Computed values

formula	space group	case	method	bulk modulus [GPa]	expt.
TiNb2N3	P-6m2	-	MACE-MPA-0 (machine-learned potential)	347	-
Al3Pb	Pm-3m	-	PBE	50	-
SiTiC	Cmmm	-	PBEsol	180	-
ZnO (zinc oxide)	F-43m	-1% uniaxial strain along [001]	PBEsol	148	unstrained ZnO (zincite, P63mc): bulk modulus = 142.6 GPa (single crystal, 298 K, adiabatic, constant electric field)
GeSSe	P3m1	-	PBEsol+D3	41	-
GeMg8Pb3	Pm-3m	-	PET-OMAD-S (machine-learned potential)	35	-
rock salt barium sulfide	-	-0.75% biaxial strain in the (111) plane	PBEsol	48	BaS (Fm-3m): bulk modulus = 55.1 GPa (high-pressure X-ray diffraction)
zinc blende gallium arsenide	-	+1.5% biaxial strain in the (001) plane	PBEsol	65	unstrained GaAs (F-43m): bulk modulus = 75.5 GPa (300 K, adiabatic)
beta-silicon carbide	-	+1.5% biaxial strain in the (110) plane	PBEsol	200	unstrained SiC (cubic, F-43m): bulk modulus = 225 GPa
Li3As	P63/mmc	-	PET-OMAD-S (machine-learned potential)	34	-
TaVC	P3m1	-	r2SCAN	250	-
InNb3	Fm-3m	-	PBEsol	168	-